- CaSnO₃ (calcium tin oxide) (R3̄): DFT-LDA volume per atom 13.0 Å3/atom; vs measured: volume 13.29 Å³/atom (diffraction)